Calculated properties

formula & space group & system & method & remark & calculated band gap [eV] & measured \\
\hline
CoNiSSe & P3m1 & 1 + 1 superlattice & DFT (PBE) & - & 0.00 & - \\
bcc niobium & - & - & PW91 & - & 0.00 & band gap 0 eV (a metal, no gap) \\
vacancy-ordered double perovskite rubidium hexachlorostannate & - & - & GW (G0W0@PBE) & - & 5.01 & optical gap 4.42 eV (powder, diffuse reflectance) \\
ZrPtSi2 & Pmn21 & - & DFT (PBEsol) & - & 0.00 & - \\
HfTiSe2Te2 & P3m1 & - & PBE+D3(BJ) & - & 0.00 & - \\
otavite (CdCO3) & R-3c & - & DFT (PBE) & - & 2.90 & - \\
TaMoSe4 & P-6m2 & - & rev-vdW-DF2 & - & 0.00 & - \\
YCu2SiGe & I4mm & - & DFT (PBEsol) & - & 0.00 & - \\
TiSe2 (titanium diselenide) & - & two-dimensional crystal, parallel bilayer, Se-on-Se stacking & HSE06 hybrid DFT & - & 1.12 & - \\
ZrSnS3Te & P2_1 & periodic 4/4 multilayer & DFT (PBEsol) & - & 1.12 & - \\
ThSiTe & I4/mmm & - & HSE06 hybrid DFT & - & 0.00 & - \\
GaAlSb2 & R3m & - & DFT-LDA & doubtful: the gap is so narrow that the bands may be crossed or inverted & 0.06 & - \\
SnS2 (tin disulfide) & - & two-dimensional crystal, 2L, θ = 180°, S aligned over a deeper S atom & PBE+D3(BJ) & - & 1.46 & - \\
In2PAs & P-4m2 & - & PBE0 & - & 1.41 & - \\
CoNi3Al4Si4 & Cm & 2 + 2 superlattice & DFT-LDA & - & 0.00 & - \\
Pb2GeSn & P-4m2 & - & DFT (PBEsol) & - & 0.00 & - \\
WSSe & - & sheet, two layers, turned 180°, S over a hollow & HSE06 hybrid DFT & - & 1.63 & - \\
PbBi2Te4 & - & sheet, two layers, parallel, Te over Bi & rev-vdW-DF2 & - & 0.75 & - \\
Cr3Si-type Nb3Sb & - & - & PBEsol+SOC & - & 0.00 & band gap 0 eV (A15, a metal, no gap) \\
CdZnSe2 & P6_3mc & - & PBE+D4 & - & 0.58 & CdZnSe2 (alloy, F-43m): band gap 2.1 eV (experimental value quoted from Adachi's 2009 compilation) \\
calcite-type indium borate & - & - & DFT (PBEsol) & - & 2.85 & band gap 5.4 eV (powder) \\
TiNbRe2 & C2/m & - & LAK & - & 0.00 & - \\
WMoSe4 & P-6m2 & - & GW (G0W0@PBE) & doubtful & 1.26 & Mo0.5W0.5Se2 (monolayer, P63/mmc): optical gap 1.65 eV (monolayer, 12 K, photoluminescence) \\
Ga2SeS & - & two-dimensional crystal, bilayer, 0° twist, S atop Se & PBE+D3(BJ) & - & 1.80 & - \\
ZrWSSe3 & P-3m1 & periodic 2/2 multilayer & r2SCAN meta-GGA & - & 0.00 & - \\
Ti4Al2CN & P-3m1 & periodic 1/1 multilayer & DFT (PBEsol) & - & 0.00 & - \\
SrNaInHg & P4/mmm & periodic 2/2 multilayer & r2SCAN meta-GGA & - & 0.00 & - \\
PbHgTe2 & - & sheet, two layers, parallel, Te over Hg & LDA (VWN) & - & 0.31 & - \\
WMoS4 & P-6m2 & - & GW (G0W0@PBE) & - & 1.30 & WMoS4 (alloy, P63/mmc): band gap 1.4 eV (photoluminescence at ambient conditions) \\
Sb2Te3 (antimony telluride) & - & two-dimensional crystal, two monolayers stacked with a 180° twist, tellurium above antimony & r2SCAN meta-GGA & - & 0.57 & - \\
WTe2 (tungsten ditelluride) & - & two-dimensional crystal, two monolayers stacked with a 180° twist, tellurium over hollow sites & HSE06 hybrid DFT & - & 1.62 & - \\
SnSiC2 & P-4m2 & - & GW (G0W0@PBE) & - & 1.69 & - \\